Sc5AuCu4 (No. 123), (110) slab, 9.2 Å thin film by r2SCAN+D3(BJ) → surface energy 1.7 J/m2
TiNiCo2Al10 (No. 139) by MS2 → density of states within about 0.4 eV of the Fermi level 0.395 states/eV per atom
ordered Ga0.4Al0.6N (No. 12), neutral O_i defect, simulation box of 40 atoms by GGA-PBEsol → calculated widest gap near the Fermi level 2.578 eV, calculated gap between filled and empty levels 2.578 eV; vs expt.: Ga0.4Al0.6N (alloy, P63mc): band gap = 5.0 eV (film, 10 K, band-edge photoluminescence peak)
Sr2ZnGe2OS6 (No. 113), Bi_S defect (next to 1 Ge), 1 out of 12 by mBJ → net spin moment of the cell 1 μB, largest spin moment on one atom 0.564 μB
VMo (No. 227), (001) slab, 10.6 Å thin film by r²SCAN → surface energy 3.1 J/m2
Lu4Co2Sn5 (No. 12) by GGA-PBEsol → volume 22 Å³/atom
Sr6S5Se (No. 12), (010) slab, 19.1 Å thin film by GGA-PBEsol → surface energy 0.9 J/m2
MgCdZn4O6 (P3), Al substituting for Zn (site 1 of 2), 1 in 12 by MACE-MPA-0 (machine-learned potential) → substitution energy -3.2 eV
CaRhBi (No. 62) by TM → density of states within about 0.4 eV of the Fermi level 0.622 states/eV per atom
MnPdNi4 (No. 216), neutral v_Pd defect, simulation box of 24 atoms by r²SCAN → density of states within about 0.4 eV of the Fermi level 1.125 states/eV per atom, spin polarisation near the Fermi level -64.55 %, net spin moment of the cell 26.79 μB, largest spin moment on one atom 4.110 μB
BaOsF6 (R-3m), Ca substituting for Ba, 1 in 4 by HSE12 (remark: doubtful) → calculated widest gap near the Fermi level 2.818 eV
Y2Zr2N3 (No. 12), (001) slab, 5.5 Å thin film by LDA (VWN) → density of states within about 0.2 eV of the Fermi level 1.006 states/eV per atom
MgIrO4 (No. 14), neutral Mg_Ir defect, simulation box of 24 atoms by DFT-LDA → density of states within about 0.4 eV of the Fermi level 0.642 states/eV per atom
MgCd2Zn3O6 (No. 6), neutral v_Cd defect (site 2 of 2), simulation box of 24 atoms by DD-RSH-CAM → net spin moment of the cell 2 μB, largest spin moment on one atom 0.699 μB
TlGeSbBr6 (No. 149) by HSE → calculated widest gap near the Fermi level 2.668 eV, calculated gap between filled and empty levels 2.668 eV
AuGaTe3 (No. 2), (010) slab, 19.2 Å thin film by mBEEF (remark: doubtful: the gap is so narrow that the bands may be crossed or inverted) → calculated smallest direct gap 0.169 eV
CBiO3 (No. 166), 2D slab, thickness 1 layer by TASK → electron affinity 1.9 eV
CaRh3GaGe (P-6m2), Cu substituting for Ga, 1 in 6 by HSE → density of states within about 0.4 eV of the Fermi level 0.352 states/eV per atom
Mg3BN3 (P4/mmm), Sb substituting for Mg (5-fold site), 1 in 24 by r2SCAN+rVV10 (remark: doubtful) → net spin moment of the cell 0.115 μB, largest spin moment on one atom 0.003 μB
Sr2Rh2Ga3 (No. 12), Ru_Rh defect, 1 out of 8 by r2SCAN+rVV10 (remark: doubtful: the cells may differ in a second way, such as a distortion that only some of them made, so their differences needn't come from the stated change) → density of states within about 0.4 eV of the Fermi level 0.406 states/eV per atom
MnGa4 (No. 229) by GGA-PBEsol → lattice constant a 5.517 Å; vs expt.: a = 5.596 Å (cubic PtHg4 type, 300 K, powder X-ray diffraction)
In2Ga4As5Sb (No. 6), neutral v_In defect (next to 4 As), 24 atoms per supercell, pure elements as reference by rev-vdW-DF2 (remark: doubtful: it includes the strain energy of another functional's geometry) → formation energy 2.3 eV
Hf5S5Se3Te2 (No. 8) by r²SCAN → calculated widest gap near the Fermi level 0.303 eV, calculated gap between filled and empty levels 0.303 eV
CoNi3 (R-3m), (11-20) surface, 3.7 Å film by GGA-PBEsol → net magnetic moment 1.0 μB/atom